DFT results

## orthorhombic KCNTe in No. 57
LAK results
electron effective mass: 0.89 m_e

## trigonal Fe2MnNi in No. 156
GGA-PBE results
density: 8.720 g/cm³
mean distance to the nearest neighbour: 2.428 Å
lattice constant a: 2.483 Å
lattice constant c: 8.038 Å
mean distance from the Mn site to its 12 nearest neighbours: 2.457 Å

## trigonal Pb3HfZr2O9 in No. 156, +3% biaxial strain in the (0001) plane
LAK results
volume: 15.5 Å³/atom

## ZrSnS4, sheet
HSE06 hybrid DFT results
electron affinity: 6.01 eV

## rhombohedral aluminum oxide in No. 160
GW (G0W0@PBE) results
calculated smallest direct gap: 6.593 eV
measured: Al2O3 (sapphire, R-3c): band gap 8.86 eV (perpendicular orientation)

## Ag2V3S6Te in P-62m, -1.2% uniaxial strain along [1-100]
GGA-PBEsol results
density of states within about 0.4 eV of the Fermi level: 0.425 states/eV per atom
energy relative to the unstrained cell: 1.199 meV/atom
uniaxial stress, positive in tension: -1.904 GPa

## scheelite-type strontium molybdate in No. 88, +3% shear strain between [001] and [110]
r2SCAN+rVV10 results
energy relative to the unstrained cell: 1.526 meV/atom
shear stress: 1.133 GPa

## orthorhombic YRe2Fe10 in No. 71
GGA-PBE results
magnetic moment: 1.46 μB/atom

## monoclinic Ta2NbPN2 in No. 6
revTPSS results
density of states within about 0.2 eV of the Fermi level: 0.230 states/eV per atom

## monoclinic Ba3Pb3Nb4S16 in No. 12
PET-OMat-S (machine-learned potential) results
volume: 30.0 Å³/atom

## fluorite cadmium fluoride in No. 225, at 12 GPa
PBE+D3 results
hole mass (harmonic mean over directions): 2.721 m_e

## trigonal ScYAl2O6 in No. 164
GGA-PBE results
calculated band gap: 3.83 eV

## monoclinic lutetium tantalate in No. 13, +1.5% biaxial strain in the (001) plane
GGA-PBE results
mean in-plane stress, positive in tension: 3.688 GPa

## B2 CoFe
GGA-PBE results
formation energy: -0.06 eV/atom

## cubic CrFeCoAg in No. 216, on the lattice of CrFeCoZn
GGA-PBEsol results
mean Fermi velocity: 1.264 10⁵ m/s
largest spin moment on one atom: 2.547 μB

## Pb2ZnSTe2 in P3m1
RPBE results
formation energy: -0.36 eV/atom

## monoclinic Mn2IrCo in No. 12
DFT-LDA results
remark: not the ground state
density of states within about 0.2 eV of the Fermi level: 1.579 states/eV per atom
mean Fermi velocity: 2.746 10⁵ m/s
largest spin moment on one atom: 0.003 μB

## rhombohedral CdHgSSe in No. 160, -3% biaxial strain in the (0001) plane, other dimensions held
SCAN results
energy relative to the unstrained cell: 21.30 meV/atom
mean in-plane stress, positive in tension: -4.371 GPa

## hexagonal SiBC in No. 187
rev-vdW-DF2 results
density of states within about 0.2 eV of the Fermi level: 0.208 states/eV per atom
mean Fermi velocity: 12.78 10⁵ m/s

## MgZn4O5 in I-4m2
GGA-PBEsol results
volume: 11.8 Å³/atom

## tetragonal TiTaRuAl in No. 99
GGA-PBEsol results
lowest optical phonon at the zone centre (negative if imaginary): 127.5 cm⁻¹

## orthorhombic La4Se3O4 in No. 38
MACE-MPA-0 (machine-learned potential) results
volume: 21.1 Å³/atom
measured: volume 21.02 Å³/atom (298 K, diffraction)

## cubic silver(I) oxide
GGA-PBEsol results
lattice constant a: 4.710 Å
density: 7.368 g/cm³
mean distance to the nearest neighbour: 2.039 Å
measured: a = 4.74 Å (C3 (cuprite type), diffraction), density 7.22 g/cm³ (cubic, 298 K)

## trigonal lanthanum yttrium oxide in No. 164
PET-OMAD-S (machine-learned potential) results
volume: 14.7 Å³/atom